{"compound": "SrTaO3", "space_group": "I4/mcm", "method": "SevenNet-0 (machine-learned potential)", "atomic volume [Å3/atom]": 13}
{"compound": "Cs₄PtO₄", "space_group": "C2/m", "system": "-1.5% (001) biaxial strain", "method": "PBEsol", "atomic volume [Å3/atom]": 23}
{"compound": "MnFe₂PtCo₂", "space_group": "Cmmm", "method": "PBEsol", "atomic volume [Å3/atom]": 12}
{"compound": "Al₂ClBr₅", "space_group": "Pm", "method": "rev-vdW-DF2", "atomic volume [Å3/atom]": 32}
{"compound": "Rb₄KNaBi₂", "space_group": "P-6m2", "method": "optB86b-vdW", "atomic volume [Å3/atom]": 45}
{"compound": "Zr₂Pt₂Se₅Te₃", "space_group": "Pm", "method": "rev-vdW-DF2", "atomic volume [Å3/atom]": 25}
{"compound": "Sm₃Cr₄Ge₄", "space_group": "Immm", "method": "PBE", "atomic volume [Å3/atom]": 20}
{"compound": "Pt₃Ag₂Cu₂", "space_group": "C2/m", "method": "MACE-MPA-0 (machine-learned potential)", "atomic volume [Å3/atom]": 15}
{"compound": "Pd₅AuCu₈", "space_group": "Amm2", "system": "under 5 GPa pressure", "method": "r2SCAN", "atomic volume [Å3/atom]": 13}
{"compound": "beta-brass (CuZn)", "space_group": "Pm-3m", "system": "-0.75% (111) biaxial strain", "method": "LDA", "atomic volume [Å3/atom]": 12, "experiment": "unstrained CuZn (Pm-3m): volume = 12.77 Å³/atom (diffraction)"}
{"compound": "Pb₂Hg₄SSe₅", "space_group": "P3m1", "method": "PBEsol", "atomic volume [Å3/atom]": 31}
{"compound": "HHgOF", "space_group": "Pmn2₁", "method": "PBEsol", "atomic volume [Å3/atom]": 12, "experiment": "HHgOF (P212121): volume = 12.59 Å³/atom (diffraction)"}